- BaCoO2 in No. 152: r²SCAN calculated least direct gap 0.88 eV
- SrBiS2F in No. 129: HSE calculated least direct gap 1.22 eV, calculated band gap with spin-orbit coupling 0.69 eV; vs measured: optical gap 1.07 eV (at an unstated temperature, by optical absorption, on a powder)
- In2SbP in P-4m2: HSE06+D3 calculated least direct gap 0.53 eV, calculated band gap with spin-orbit coupling 0.34 eV, density 5.50 g/cm³, energy above competing phases 53 meV/atom
- Rb2ZnSnSe4 in No. 82: HSE calculated least direct gap 2.30 eV, calculated band gap with spin-orbit coupling 2.26 eV
- Ba3GaN3 in No. 176: HSE calculated least direct gap 1.29 eV, calculated band gap with spin-orbit coupling 1.18 eV
- Bi3AsTe3 in No. 11: HSE calculated least direct gap 0.50 eV, calculated band gap with spin-orbit coupling 0.00 eV
- Na3B5O8S in No. 14: HSE calculated least direct gap 5.28 eV
- Ba3Sb2O in No. 55: HSE calculated least direct gap 1.04 eV, calculated band gap with spin-orbit coupling 0.89 eV
- wurtzite ZnO in No. 186: HSE calculated least direct gap 2.53 eV; vs measured: band gap 3.35 eV (300 K)
- K2SmF5 in Pnma: HSE (remark: 4f levels left out) calculated least direct gap 9.07 eV
- ScInTe3 in No. 160: HSE calculated least direct gap 1.39 eV, calculated band gap with spin-orbit coupling 0.90 eV
- BiScS3 in No. 62: HSE calculated least direct gap 2.24 eV, calculated band gap with spin-orbit coupling 1.80 eV